DFT results

When HfTiPt3Ni3 (#69) (at p = 6 GPa) is calculated with DFT-PBEsol, the atomic volume is 13.3 Å³ per atom.

When TiSi (P4/mmm) is calculated with rev-vdW-DF2, the atomic volume is 14.4 Å³ per atom.

We ran DFT-PBEsol on orthorhombic BaVS3 and found that its atomic volume is 20.8 Å³ per atom. Experiment gives it a volume of 21.73 Å³/atom (diffraction).

When ordered In0.6Al0.4P (#166) is calculated with DFT-PBEsol, the atomic volume is 18.6 Å³ per atom.